Computed values

Ga2AlPAs2 (I-4m2)
functional: PBE+D3(BJ)
electron band mass: 0.08 m_e

NaCl-type ScSb
functional: GGA-PBEsol
DOS near E_F (about ±0.2 eV): 0.186 states/eV per atom
average Fermi velocity: 6.526 10⁵ m/s

VMn3O8 (Pmmm), +0.5% biaxial strain in the (010) plane
functional: GGA-PBE
net spin moment: 0.31 Bohr magnetons per atom

InGaAl2O6 (Cm), -3% biaxial strain in the (100) plane
functional: GGA-PBE
maximum distance from O to its first-shell neighbors: 2.237 angstrom
out-of-plane strain ε_⊥ for the (100) orientation: 3.586 %

CoNbS4, isolated sheet, +1% uniaxial strain along a shortest lattice vector
functional: HSE06
remark: doubtful: the step to a band edge, which was taken from another method's bands, may not hold here
E_vac − E_VBM: 6.14 eV

Pt2Al (P63/mmc)
functional: vdW-DF
remark: doubtful: it includes the strain energy of another functional's geometry
formation energy: -0.79 eV atom⁻¹
expt.: Pt2Al (Pmma): formation enthalpy -264 kJ/mol (quoted from the de Boer 1988 and Pretorius 1991 compilations)

rhombohedral KNbO3, at 2 GPa
functional: MACE-MPA-0 (machine-learned potential)
C44: 30.00 GPa
VRH Poisson's ratio: 0.353
longitudinal wave speed c_L in a polycrystal: 5.955 km s⁻¹
transverse elastic wave velocity in the polycrystal: 2.841 km s⁻¹
Θ_D (elastic): 400.0 K

SrPbHf2O6 (I-42m)
functional: GGA-PBEsol
remark: doubtful
electron band mass: 0.45 m_e